- cubic Rb2NaMoF6 (Fm-3m, No. 225): r2SCAN+U volume per atom 16.0 A^3/atom [observed: volume 16.08 Å³/atom (diffraction)]
- orthorhombic YOF (Pbca, No. 61): r2SCAN volume per atom 13.1 A^3/atom [observed: YOF (R-3m): volume 13.10 Å³/atom (diffraction)]
- NaPdZr2F11 (C2/m): r2SCAN volume per atom 15.0 A^3/atom [observed: volume 14.82 Å³/atom (diffraction)]
- orthorhombic MnSnSb2O8 (Cmmm, No. 65): r2SCAN+U volume per atom 11.9 A^3/atom
- Bi3SeS3 (P21/m): r2SCAN+rVV10 volume per atom 28.1 A^3/atom
- monoclinic NaVSi2O6 (C2/c, No. 15): r2SCAN+U volume per atom 10.7 A^3/atom [observed: volume 10.67 Å³/atom (296 K, diffraction)]
- monoclinic Ag3HfF7 (Cm, No. 8): r2SCAN volume per atom 14.4 A^3/atom
- orthorhombic ZrTiN (Pmmn, No. 59): r2SCAN volume per atom 14.4 A^3/atom